formula	symmetry	system	functional	remark	result	expt.
HfSnSi2O8	#119	B(Si) defect (site 1 of 2), 12.5% B	GGA-PBE	-	net spin moment of the cell 1 μB; largest spin moment on one atom 0.157 μB	-
TiNbRu4Al2 (10-10) surface	#166	3.7 Å film	r2SCAN meta-GGA	doubtful: it includes the strain energy of another functional's geometry	surface energy 2.93 J/m2	-
Y2Al3InN6	#12	-	r2SCAN+rVV10	doubtful: it includes the strain energy of another functional's geometry	formation energy -1.28 eV/atom	-
AuGa	-	(001)-oriented slab, about 10 Å thick, with Al for the outermost Ga	GGA-PBE	-	mean distance to the nearest neighbour 2.617 Å; height between the outermost atoms 8.121 Å; distance from a replaced site to the nearest atom of the rest of the film 2.543 Å	-
Al3In3P5As	P1	-	GGA-PBE	-	volume 23.9 Å³/atom	-
SnSe2	Fdd2	-	GGA-PBEsol	-	mean electron effective mass 0.16 m_e	SnSe2 (trigonal, P-3m1): electron mass = 0.4 m_e
GaBP2 (11-20) surface	#160	7.0 Å film	r2SCAN meta-GGA	-	theoretical band gap 1.00 eV	-
delafossite CuRhO2	#166	Mn(Rh) defect, 1 in 7	GGA-PBEsol	-	largest spin moment on one atom 3.598 μB	-
w-AlN (10-10) surface	-	13.5 Å film	DFT-LDA	doubtful: it includes the strain energy of another functional's geometry	surface energy 2.44 J/m2	-
AlB2-type MoB2	-	neutral v(Mo) defect, 24-atom cell, B-rich	PET-OMAD-S (machine-learned potential)	-	formation energy -0.86 eV	-
Ta2O5 (0 1 0) surface	#59	19.5 Å film	GGA-PBEsol	-	theoretical smallest direct gap 1.915 eV	bulk Ta2O5 (Amm2): band gap = 4.0 eV (powder, diffuse reflectance)
WS2	-	neutral S(W) defect in a sheet, 36-atom cell	GGA-PBE	-	ionization energy 5.24 eV	-
Cu3Ga	#194	neutral H(i) defect, 24-atom cell	r2SCAN meta-GGA	doubtful	density of states within about 0.4 eV of the Fermi level 0.249 states/eV per atom	-
Al (0 0 1) surface	#225	4.0 Å film	DFT-LDA	-	mean distance to the nearest neighbour 2.817 Å; distance between the film's outermost nuclei 2.062 Å; shortest distance between two atoms 2.817 Å	-
LaMgSi (1 1 0) surface	#109	6.1 Å film	DFT-LDA	-	density of states within about 0.2 eV of the Fermi level 0.865 states/eV per atom	-
In2Ga3Al3N8	Pm	-	PET-OMat-S (machine-learned potential)	-	formation energy -0.67 eV/atom	-
ZnAl2	Immm	Ge substituting for Al, 1 in 18	GGA-PBEsol	-	density of states within about 0.4 eV of the Fermi level 0.340 states/eV per atom	-
Fe6Al2C	#123	-	r2SCAN meta-GGA	-	density of states within about 0.4 eV of the Fermi level 0.655 states/eV per atom; spin polarisation near the Fermi level -32.96 %; largest spin moment on one atom 2.683 μB	-
KBBF (KBe2BO3F2)	R32	Si substituting for B, 1 in 4	GGA-PBE	-	net spin moment of the cell 1 μB; largest spin moment on one atom 0.250 μB	-
LiAlSi	P4/nmm	Cd substituting for Al, 25% Cd	GGA-PBEsol	-	density of states within about 0.4 eV of the Fermi level 0.211 states/eV per atom	-
3R-MoS2	-	ultrathin sheet, 3 layers	r2SCAN+rVV10	doubtful	ionization energy 5.35 eV	MoS2 (2H monolayer, P63/mmc): ionisation energy = 6.02 eV (monolayer, UPS)
MgCu2-type LuAl2	-	neutral H(i) defect, 24-atom cell, Al-rich	MACE-MPA-0 (machine-learned potential)	-	formation energy 0.08 eV	-
Ni (3 1 1) surface	#225	11.4 Å film	DFT-LDA	-	work function 5.13 eV	Ni (Fm-3m): work function = 4.96 eV (average value)
Fe2Co	Fmmm	(010) surface, 9.9 Å film	r2SCAN meta-GGA	-	work function 4.94 eV	-